crystal; space group; system; experiment; method; remark; result
Mg₂Si₂As₃P; C2; iridium at the silicon position (Ir(Si)); -; the study of a defect (r2SCAN, against HSE06's band edges); -; "E_f(defect) at E_F = (E_V + E_C)/2 for the most favorable chemical potentials 3.52 eV; ΔH_f of the defect at E_F = E_VBM + E_g/2 on its energetically preferred site, in its most favorable growth limit 3.52 eV"
monoclinic LaTaO₄; P2₁/c; -; volume 13.59 Å³/atom (diffraction); r2SCAN+rVV10; -; cell volume per atom 13.5 Å3/atom
Ti₂Ge (0001); P6₃/mmc; -; -; r2SCAN; -; surface energy σ 1.80 J m-2
KNd2NbO6; C2/m; -; -; r2SCAN; -; "density 5.66 g cm⁻³; energy relative to competing phases -28 meV per atom"
Tl16Hg7WTe16; Cm; -; -; r2SCAN+rVV10; -; net spin moment 0.00 μB/atom
Mn6Zn2CN; P4/mmm; -; -; r2SCAN; -; minimum site-exchange energy of two unlike atoms 1.46 eV
Zn8PtSc15O32; C2/m; -; -; HSE06; the magnetic order is undecided; net spin moment 0.02 μB/atom
Nb₂PtTe₆; C2/m; -; -; r2SCAN+rVV10; -; E_f -0.47 eV per atom
Li₂Ho₂Zn₁₅; R3̄m; -; -; r2SCAN+rVV10; -; "shear modulus μ 53 GPa; elastic modulus (E) 133 GPa"
LaMg₆Ga₂; P4/mmm; fluorine interstitial (Fᵢ); -; r2SCAN; -; "single-atom fluorine binding energy in the host 4.43 eV; volume occupied by a single inserted F atom 10.7 Å³; change in total magnetic moment of the cell on adding one F atom 0.00 Bohr magnetons"
MgPtP; Pnma; spin-paired calculation; -; r2SCAN; -; "density 8.75 g cm⁻³; E_coh 4.29 eV per atom; D(E_F) 0.312 per eV per atom"
Ba₈W₇N₂₄S; P1; -; -; HSE06; -; E_f -0.51 eV per atom